First-principles data

DFT (r2SCAN) gives orthorhombic Mg2PtSc [Cmcm, orthorhombic] a plasma frequency of 3.91 eV, a r.m.s. Fermi speed of 4.86 ×10⁵ m/s, a λ × ρ_0 of 16.5 ×10⁻¹⁶ Ω m², a minimum unscreened plasma frequency of 3.15 eV, a maximum plasma frequency of 4.42 eV and a resistivity–mean free path product along the best axis of 12.8 ×10⁻¹⁶ Ω m².
DFT (r2SCAN) predicts that tetragonal Cu3Ga4PdSr2 [P-4m2, tetragonal] has a number of 4d electrons per palladium atom in filled states of 9.3, an occupied Pd 4d band center relative to the Fermi level of -3.40 eV, a number of 3d electrons per copper atom in filled states of 9.7, an occupied Cu 3d band center relative to the Fermi level of -3.18 eV, a number of 4s electrons per gallium atom in filled states of 1.4 and an occupied Ga 4s band center relative to the Fermi level of -6.20 eV.
DFT (r2SCAN) gives ScPtSi [Pnma] a ρλ product along the least favorable axis of 32.7 ×10⁻¹⁶ Ω m².
DFT (r2SCAN) predicts that tetragonal CrO4Pt [I4_1md, tetragonal] has a principal EFG component V_zz at the Cr site of -4.51 ×10²¹ V/m², a Cr quadrupolar asymmetry parameter η_Q of 0.30, a magnitude of the Cr quadrupole coupling constant of 16.4 MHz and a frequency of the uppermost Cr NQR line of 8.31 MHz.
r2SCAN+rVV10 predicts that monoclinic Ba2BrP7 [P2_1/m, monoclinic] has an effective electron mass in the b direction of 0.49 m_e, an effective mass of electrons at an angle of 5° to [10−1] of 0.90 m_e and an electron eff. mass (22° off the (100) normal) of 1.1 m_e.
DFT (r2SCAN) gives monoclinic Ag2F8HgIr [P2/m, monoclinic] a maximum integrated spin magnetization within an atomic sphere of 0.45 μ_B.
DFT (r2SCAN) gives orthorhombic Ag3Al2Sr [Pnma, orthorhombic] a calculated E_gap of 0.00 eV.
DFT (r2SCAN) gives CdSiAsP [I212121] a stiffness matrix element C11 of 114 GPa, a stiffness matrix element C12 of 53.5 GPa, a stiffness matrix element C13 of 60.3 GPa, a stiffness matrix element C22 of 116 GPa, a stiffness matrix element C23 of 60.6 GPa and a stiffness matrix element C33 of 98.3 GPa.
r2SCAN+U+rVV10 shifted to the HSE06 gap predicts that rhombohedral Cl8Co2CrTl [R-3, rhombohedral] has an absorption threshold for vertical transitions at α = 1 μm⁻¹ of 2.97 eV, a calculated excess of the optical onset over the energy gap of 0.07 eV, an absorption threshold for vertical transitions at α = 10 μm⁻¹ of 3.10 eV, an optical absorption coefficient for vertical transitions at a wavelength of 589 nm of 0.00 per μm and a photovoltaic efficiency limit of a 0.5 μm film from direct optical transitions of 4.8 %.
r2SCAN+rVV10 predicts that monoclinic Ac2Cs2Se6U [C2/m, monoclinic] has an absolute local spin moment on U including SOC of 1.86 μ_B and a net μ_spin (SOC) of 1.89 μB per formula unit.
When CaH2O2 (P-3m1) is measured, the quadrupole coupling is 2.56 MHz (for Ca, for ⁴³Ca, by solid-state nuclear magnetic resonance, on a powder). DFT (r2SCAN) gives monoclinic CaH2O2 [C2/c, monoclinic] a principal EFG component V_zz at the Ca site of 1.49 ×10²¹ V/m², a Ca quadrupolar asymmetry parameter η_Q of 0.08, a magnitude of the Ca quadrupole coupling constant of 1.47 MHz and a frequency of the uppermost Ca NQR line of 0.316 MHz.
r2SCAN+rVV10 predicts that triclinic C22H36CuN6O12 [P-1, triclinic] has a net spin moment of 0.01 μ_B/atom.
DFT (r2SCAN) gives monoclinic Pa6C5H [C2/m, monoclinic] a principal EFG component V_zz at the H site of -0.02 ×10²¹ V/m².
DFT (r2SCAN) predicts that tetragonal AlCu4Pd5 [P4/mmm, tetragonal] has a mean Bader atomic volume of palladium of 16.8 Å3, a mean Bader atomic volume of copper of 11.0 Å3 and a mean Bader atomic volume of aluminum of 5.7 Å3.
DFT (r2SCAN) predicts that orthorhombic MgPt2Si [Cmcm, orthorhombic] has an interband imaginary permittivity ε″ at 0.5 eV of 36, an interband imaginary permittivity ε″ at 0.75 eV of 31, an interband imaginary permittivity ε″ at 1 eV of 21, an interband imaginary permittivity ε″ at 1.25 eV of 21, an interband imaginary permittivity ε″ at 1.5 eV of 20 and an interband imaginary permittivity ε″ at 2 eV of 14.
DFT (r2SCAN) gives monoclinic InIrLa2Zn [P2_1/m, monoclinic] an interband imaginary permittivity ε″ at 3 eV of 12 and an interband imaginary permittivity ε″ at 5 eV of 8.2.